Calculated properties

- ordered Sr0.5Ca0.5Ni2F6 [C2/m]: r2SCAN+rVV10 magnetic moment per atom 0.4 μ_B/atom
- HPbOI [Pnma], (010) surface, 6.3 Å film: DFT (r2SCAN) EA 2.4 eV
- La2Au4Al3Si [P-4m2], substitutional Zn on the Au site (Zn_{Au}) (site 1 of 3), 1 in 16: hybrid DFT (HSE06) substitution energy E_sub 0.6 eV
- Ba3MoO6 [C2/m]: DFT (r2SCAN) average electron effective mass 0.88 m_0
- CaPt2AlSi [P4/nmm], (100) surface, 4.1 Å film: DFT (r2SCAN) (remark: doubtful) vacuum work function 3.4 eV
- Ba3GaO5 [I4/mcm]: hybrid DFT (HSE06) density of electronic states g(E) within roughly 0.4 eV on either side of the Fermi level 0.740 states/eV per atom
- B5P3AsSb [R3m], substitutional Si on the P site (Si_{P}) (site 3 of 3), 1 in 12: DFT (r2SCAN) substitution energy E_sub 1.2 eV
- Zr2Rh2Au [P4/mbm], (100) face, 11.0 Å film: HISS (remark: doubtful: the cells may differ in a second way, such as a distortion that only some of them made, so their differences needn't come from the stated change) density of electronic states g(E) within roughly 0.2 eV on either side of the Fermi level 0.384 states/eV per atom
- kesterite Cu2ZnGeS4, substitutional Ca on the Zn site (Ca_{Zn}), 1 in 5: DFT (r2SCAN) substitution energy E_sub -1.8 eV
- ordered Cd0.5Zn0.5S [P-4m2], (100) face, 17.7 Å film: MS-B86bl ionization energy 5.9 eV
- TiVO3 [R3c]: AM05 largest atomic spin magnetic moment 1.857 μ_B
- Ca5Ga3 [Fmmm], substitutional Sr on the Ca site (Sr_{Ca}) (4-fold site), 1 in 20: DFT (r2SCAN) density of electronic states g(E) within roughly 0.4 eV on either side of the Fermi level 0.726 states/eV per atom
- RbTlIn2I4 [P2/m]: hybrid DFT (HSE06) computed maximum bandgap in the neighbourhood of the Fermi energy 2.572 eV, computed energy of the lowest unoccupied state relative to the highest occupied state 2.572 eV
- Hf2TiGeO8 [P2], neutral interstitial Ti (Ti_{i}), 36-atom cell: r2SCAN+D3(BJ)-ATM net μ_spin per cell 2 μ_B, largest atomic spin magnetic moment 0.699 μ_B
- NbIrCo2 [P4/mmm]: DFT-PBEsol length of lattice vector a 3.721 Å, cell length c 3.661 Å
- Si [Ia-3], substitutional Be atom (Be_{Si}), 1 in 64: r2SCAN+rVV10 computed energy of the lowest unoccupied state relative to the highest occupied state 0.000 eV
- Ca2Mn2O2SSe [P1], substitutional Cu on the Mn site (Cu_{Mn}) (9-fold site), 1 in 8: DFT (LDA) net μ_spin per cell 4 μ_B, largest atomic spin magnetic moment 4.476 μ_B
- CuAgB2S4 [I-4]: HLE17 hole conductivity effective mass (directional harmonic mean) 1.099 m_0
- TaRhNi2 [P4/mmm]: PET-OMat-S (machine-learned potential) elastic constant C44 130.3 GPa, Voigt-Reuss-Hill Poisson ratio ν_VRH 0.306, speed of sound (longitudinal, polycrystalline) 5.319 km s⁻¹, polycrystalline transverse sound velocity 2.809 km s⁻¹, ΘD (elastic) 395.6 K
- HfZrCoSi2 [C2/m]: PET-OMat-S (machine-learned potential) K0 159 GPa
- CaSbO4 [P-1]: DD-PBE0 computed maximum bandgap in the neighbourhood of the Fermi energy 5.920 eV, computed energy of the lowest unoccupied state relative to the highest occupied state 5.920 eV
- ordered Ba0.25Sr0.75S [Cmmm], neutral Ba-on-Sr antisite defect (Ba_{Sr}) (site 2 of 2), 48-atom cell, from the pure elements: hybrid DFT (HSE06) (remark: doubtful: it includes the strain energy of another functional's geometry) formation energy E_f 0.0 eV
- kotulskite (PdTe) [P63/mmc], (11-20) face, 12.5 Å film: DFT (LDA) vacuum work function 5.0 eV
- MoPt7 [I4/mmm], neutral Pt vacancy (V_{Pt}) (next to 12 Pt), 40-atom cell, Pt-rich: OFR2 (remark: doubtful: it includes the strain energy of another functional's geometry) formation energy E_f 1.2 eV
- Ir3Ni5Si8 [Cm], neutral Si vacancy (site 5 of 6), 32-atom cell: r2SCAN+rVV10 density of electronic states g(E) within roughly 0.4 eV on either side of the Fermi level 0.272 states/eV per atom
- Nb8Mo6FeNi [Fmmm]: DFT-PBEsol average bond length from Ni to its 8 closest atoms 2.718 Å
- SrCaNI [R3m], neutral Sr-on-Ca antisite, 28-atom cell: DFT (r2SCAN) mean radial shift ⟨Δr⟩ of the defect's first neighbours (negative if inward) 0.064 Å, maximum displacement of a host atom from its unrelaxed position 0.072 Å
- ScBi2S4Br [C2/m], substitutional Te on the Br site (Te_{Br}), 1 in 6: HSE12s (remark: doubtful: the step to a band edge, which was taken from another method's bands, may not hold here) computed maximum bandgap in the neighbourhood of the Fermi energy 1.321 eV
- Ni4InSn6 [I-42m], (001) surface, 9.4 Å film: optB86b-vdW (remark: doubtful: it includes the strain energy of another functional's geometry) surface energy 0.7 J m⁻²
- InGa6AlN8 [P3m1], neutral Ga vacancy (site 2 of 6), 48-atom cell: DFT (r2SCAN) computed maximum bandgap in the neighbourhood of the Fermi energy 0.929 eV, computed energy of the lowest unoccupied state relative to the highest occupied state 0.000 eV
- Sn5Te6 [C2/m]: DFT (r2SCAN) ΔHf -0.2 eV per atom
- CaFe4Al8 [C2/m]: optB88-vdW density of electronic states g(E) within roughly 0.4 eV on either side of the Fermi level 0.627 states/eV per atom, spin polarization around the Fermi energy -22.50 %, largest atomic spin magnetic moment 1.338 μ_B; vs observed: CaFe4Al8 (I4/mmm): ordered moment = 0.714 μB (for Fe, 4 K, neutron powder diffraction)